{"formula": "CdZnO2", "sg": "Cmmm", "case": "neutral F interstitial, 32-atom cell", "xc": "DFT-LDA", "computed widest gap in the density of states around E_F [eV]": 0.272, "computed energy separation between the highest filled and lowest empty states [eV]": 0.000}
{"formula": "Ga8NP7", "sg": "No. 146", "xc": "HSE06 hybrid DFT", "computed widest gap in the density of states around E_F [eV]": 0.500, "computed energy separation between the highest filled and lowest empty states [eV]": 0.500}
{"formula": "Ba2CaS3", "sg": "P-3m1", "case": "La substituting for Ba, 25% La", "xc": "DD-r2SCANH", "computed widest gap in the density of states around E_F [eV]": 2.575, "computed energy separation between the highest filled and lowest empty states [eV]": 0.000}
{"formula": "Sr2MnSi2O7", "sg": "P-421m", "xc": "HSE06 hybrid DFT", "computed widest gap in the density of states around E_F [eV]": 4.012, "computed energy separation between the highest filled and lowest empty states [eV]": 4.012, "largest single-site spin moment (m_max) [μB]": 4.268}
{"formula": "Ge9Si7", "sg": "P3m1", "case": "As substituting for Ge (site 6 of 9), 1 in 27", "xc": "HSE06 hybrid DFT", "computed widest gap in the density of states around E_F [eV]": 0.629, "computed energy separation between the highest filled and lowest empty states [eV]": 0.000}
{"formula": "MgCdSSe", "sg": "No. 26", "xc": "r2SCANh", "computed widest gap in the density of states around E_F [eV]": 2.945, "computed energy separation between the highest filled and lowest empty states [eV]": 2.945}
{"formula": "ilmenite-type ZnSnO3", "case": "titanium dopant on a tin site (Ti_{Sn}), 1 in 8", "xc": "HSE06 hybrid DFT", "computed widest gap in the density of states around E_F [eV]": 3.687, "computed energy separation between the highest filled and lowest empty states [eV]": 3.687, "expt.": "undoped ZnSnO3 (R-3): optical gap 3.7 eV (at an unstated temperature, by optical absorption)"}
{"formula": "SiTe", "sg": "No. 36", "case": "tin dopant on a silicon site (Sn_{Si}), 1 in 24", "xc": "HSE06+D3(BJ)", "computed widest gap in the density of states around E_F [eV]": 1.265, "computed energy separation between the highest filled and lowest empty states [eV]": 1.265, "expt.": "undoped SiTe (amorphous): optical gap 1.24 eV (mobility edge to mobility edge transition, pump-probe reflectivity)"}
{"formula": "GaAl5As4Sb2", "sg": "No. 156", "case": "zinc dopant on an aluminum site (Zn_{Al}) (site 2 of 5), 1 in 20", "xc": "revPBE0", "remark": "doubtful", "computed widest gap in the density of states around E_F [eV]": 1.192, "net spin magnetic moment per cell [μB]": 0.000, "largest single-site spin moment (m_max) [μB]": 0.000}
{"formula": "Pt3Se4Te2", "case": "ultrathin sheet", "xc": "TM", "computed widest gap in the density of states around E_F [eV]": 1.070, "computed energy separation between the highest filled and lowest empty states [eV]": 1.070}
{"formula": "SiO2", "sg": "P1", "case": "Cd substituting for Si (site 2 of 4), 1 in 8", "xc": "TPSSh", "computed widest gap in the density of states around E_F [eV]": 3.622, "computed energy separation between the highest filled and lowest empty states [eV]": 0.862, "net spin magnetic moment per cell [μB]": 2, "largest single-site spin moment (m_max) [μB]": 0.630, "expt.": "undoped SiO2 (phase not stated): band gap 8.8 eV (approximate value)"}
{"formula": "Cs2PdH2", "sg": "Pnnm", "case": "neutral H vacancy, 30-atom cell", "xc": "BLYP", "remark": "doubtful", "computed widest gap in the density of states around E_F [eV]": 0.957}
{"formula": "2H-MoSe2", "sg": "No. 194", "xc": "HSE06+D3(BJ)", "computed widest gap in the density of states around E_F [eV]": 1.371, "computed energy separation between the highest filled and lowest empty states [eV]": 1.371, "expt.": "band gap 1.09 eV (2H)"}
{"formula": "ZrSn3S8", "sg": "P3m1", "xc": "TASK", "computed widest gap in the density of states around E_F [eV]": 1.892, "computed energy separation between the highest filled and lowest empty states [eV]": 1.892}
{"formula": "In3Al3PAs5", "sg": "No. 6", "xc": "DD-PBE0", "computed widest gap in the density of states around E_F [eV]": 1.223, "computed energy separation between the highest filled and lowest empty states [eV]": 1.223}
{"formula": "Sc4Cu4PO7", "sg": "No. 164", "case": "far pair", "xc": "HISS", "computed widest gap in the density of states around E_F [eV]": 1.986, "computed energy separation between the highest filled and lowest empty states [eV]": 0.000, "net spin magnetic moment per cell [μB]": 2, "largest single-site spin moment (m_max) [μB]": 0.307}
{"formula": "La2MoO6", "sg": "No. 142", "case": "selenium dopant on an oxygen site (Se_{O}) (4-fold site), 1 in 24", "xc": "HSE06 hybrid DFT", "computed widest gap in the density of states around E_F [eV]": 2.590, "computed energy separation between the highest filled and lowest empty states [eV]": 2.590, "expt.": "La2MoO6 (I41/acd): optical gap 3.65 eV (at an unstated temperature, by reflection spectroscopy, on a powder)"}
{"formula": "CaGa4O7", "sg": "No. 15", "case": "selenium dopant on an oxygen site (Se_{O}) (site 1 of 4), 1 in 14", "xc": "AM05", "computed widest gap in the density of states around E_F [eV]": 1.422, "computed energy separation between the highest filled and lowest empty states [eV]": 1.422}
{"formula": "cassiterite (SnO2)", "case": "selenium dopant on an oxygen site (Se_{O}), 12.5% Se", "xc": "HSE06 hybrid DFT", "remark": "doubtful", "computed widest gap in the density of states around E_F [eV]": 0.693, "computed energy separation between the highest filled and lowest empty states [eV]": 0.693, "expt.": "undoped SnO2 (P42/mnm): band gap 3.6 eV (300 K, optical)"}
{"formula": "MgTiTa2O8", "sg": "No. 5", "case": "niobium dopant on a titanium site (Nb_{Ti}), 1 in 4", "xc": "HSE06 hybrid DFT", "computed widest gap in the density of states around E_F [eV]": 3.063, "computed energy separation between the highest filled and lowest empty states [eV]": 1.363, "net spin magnetic moment per cell [μB]": 1}
{"formula": "Zn2AlNO2", "sg": "Cmc21", "case": "Ga substituting for Al, 1 in 6", "xc": "AM05", "computed widest gap in the density of states around E_F [eV]": 1.761, "computed energy separation between the highest filled and lowest empty states [eV]": 1.761}
{"formula": "ZnAl2SnO6", "sg": "No. 146", "case": "neutral vacant aluminum site (Vac_{Al}) (site 1 of 2), 40-atom cell", "xc": "r2SCAN+D3(BJ)-ATM", "computed widest gap in the density of states around E_F [eV]": 2.882, "computed energy separation between the highest filled and lowest empty states [eV]": 0.000}
{"formula": "FeBi2F8", "sg": "No. 12", "xc": "HSE06 hybrid DFT", "remark": "doubtful", "computed widest gap in the density of states around E_F [eV]": 2.905}
{"formula": "chalcopyrite CuGaS2", "sg": "No. 122", "case": "bismuth dopant on a sulfur site (Bi_{S}), 1 in 16", "xc": "DD-RSH-CAM", "remark": "doubtful", "computed widest gap in the density of states around E_F [eV]": 0.875, "expt.": "undoped CuGaS2 (chalcopyrite, I-42d): band gap 2.4 eV (direct)"}
{"formula": "MnHfF6", "sg": "R-3", "case": "Nb substituting for Hf, 1 in 4", "xc": "DD-r2SCANH", "remark": "doubtful", "computed widest gap in the density of states around E_F [eV]": 5.879}
{"formula": "NaCNS", "sg": "No. 62", "xc": "r2SCAN+D3(BJ)", "computed widest gap in the density of states around E_F [eV]": 4.550, "computed energy separation between the highest filled and lowest empty states [eV]": 4.550}
{"formula": "ZnBF5", "sg": "No. 15", "case": "bismuth dopant on a zinc site (Bi_{Zn}), 1 in 4", "xc": "HSE06 hybrid DFT", "computed widest gap in the density of states around E_F [eV]": 4.235, "computed energy separation between the highest filled and lowest empty states [eV]": 2.428, "net spin magnetic moment per cell [μB]": 1}
{"formula": "Cs2AgTlF6", "sg": "Fm-3m", "xc": "HSE06 hybrid DFT", "remark": "doubtful", "computed widest gap in the density of states around E_F [eV]": 2.256}
{"formula": "Sn3O4", "sg": "No. 14", "case": "iridium dopant on a tin site (Ir_{Sn}) (6-fold site), 1 in 12", "xc": "HSE06 hybrid DFT", "remark": "doubtful", "computed widest gap in the density of states around E_F [eV]": 1.459, "expt.": "Sn3O4 (P21/c): band gap 2.61 eV (nanostructure, diffuse reflectance)"}
{"formula": "Ga4Al2P3As3", "sg": "No. 115", "case": "selenium dopant on a phosphorus site (Se_{P}) (next to 4 Ga), 16.7% Se", "xc": "DFT (PBEsol)", "computed widest gap in the density of states around E_F [eV]": 1.052, "computed energy separation between the highest filled and lowest empty states [eV]": 0.000}
{"formula": "CaSn2S4", "sg": "Ama2", "case": "neutral S vacancy (2-fold site), 28-atom cell", "xc": "RS-DDH", "computed widest gap in the density of states around E_F [eV]": 2.088, "computed energy separation between the highest filled and lowest empty states [eV]": 2.088}
{"formula": "In2Al2PAs3", "sg": "No. 156", "case": "neutral arsenic on the indium site (As_{In}) (site 2 of 2), 32-atom cell", "xc": "HSE06 hybrid DFT", "computed widest gap in the density of states around E_F [eV]": 0.674, "computed energy separation between the highest filled and lowest empty states [eV]": 0.674}